DFT results

| formula | symmetry | theory | result | measured |
|---|---|---|---|---|
| BiCoO6Y | P-1, no. 2 | r2SCAN+U+rVV10 | calculated direct band gap 1.08 eV | - |
| RuPoBr6 | P-1 | HSE06+D3 | calculated direct band gap 1.44 eV; crystallographic density Dx 5.41 g/cm3 | - |
| Fe2Ga2Te5 | P2 | r2SCAN+rVV10 | calculated direct band gap 0.09 eV | - |
| MoO4Sb | I4_1md, no. 109 | hybrid DFT (HSE06) | calculated direct band gap 0.76 eV; crystallographic density Dx 6.61 g/cm3; energy above the convex hull of competing phases 114 meV per atom | - |
| BiF6KTl | Pc, no. 7 | hybrid DFT (HSE06) | calculated direct band gap 3.28 eV; calculated fundamental gap including spin–orbit effects 3.25 eV | - |
| Ba2GaSe3 | P21 | DFT (r2SCAN) | calculated direct band gap 2.38 eV | - |
| O3W | P4mm, no. 99 | DFT (r2SCAN) | calculated direct band gap 2.12 eV | O3W (P21/c): smallest direct gap 3.5 eV (direct optical gap, photoelectrochemical) |
| IrN2O7 | P4_1, no. 76 | r2SCAN+rVV10 | calculated direct band gap 0.55 eV | - |
| Al3GaO6 | P-1, no. 2 | DFT (r2SCAN) | calculated direct band gap 4.84 eV | Al3GaO6 (alloy, R-3c): band gap 7.88 eV (film, XPS energy-loss onset) |
| zinc-blende BP | F-43m, no. 216 | hybrid DFT (HSE06) | calculated direct band gap 4.34 eV | BP (F-43m): smallest direct gap 4.25 eV (film, photo- and electroreflectance) |
| HfMn2O6 | P-31m, no. 162 | r2SCAN+U | calculated direct band gap 2.49 eV | - |
| AlLi5S4 | Pnma, no. 62 | hybrid DFT (HSE06) | calculated direct band gap 4.23 eV | - |
| α-GeS | - | hybrid DFT (HSE06) | calculated direct band gap 1.70 eV; calculated fundamental gap including spin–orbit effects 1.68 eV | smallest direct gap 1.7 eV (single crystal, 20 K, photoreflectance), band gap 1.65 eV (orthorhombic, direct) |
| C13Sb2H2Br6 | P-1, no. 2 | hybrid DFT (HSE06) | calculated direct band gap 0.81 eV | - |
| hexagonal BMg3N3 | - | hybrid DFT (HSE06) | calculated direct band gap 2.53 eV | - |
| InScSe3 | P2_1/m, no. 11 | r2SCAN+rVV10 | calculated direct band gap 1.70 eV | - |
| Ac2NiMnO6 | R-3 | r2SCAN+U | calculated direct band gap 2.33 eV | - |
| Al7Te10 | R32 | hybrid DFT (HSE06) | calculated direct band gap 2.16 eV | - |
| ScZrF7 | I4/mmm | r2SCAN+rVV10 | calculated direct band gap 4.88 eV | - |
| InO4V | P-1, no. 2 | hybrid DFT (HSE06) | calculated direct band gap 3.77 eV | - |
| B3FLi2N2O2 | Cmc2_1, no. 36 | hybrid DFT (HSE06) | calculated direct band gap 7.78 eV | - |
| KMoO6P | Fddd, no. 70 | hybrid DFT (HSE06) | calculated direct band gap 4.42 eV | - |
| Mo3O4F4 | P3m1 | hybrid DFT (HSE06) | calculated direct band gap 3.51 eV | - |
| As3LaLi6 | P6_3mc, no. 186 | hybrid DFT (HSE06) | calculated direct band gap 1.36 eV; calculated fundamental gap including spin–orbit effects 0.66 eV | - |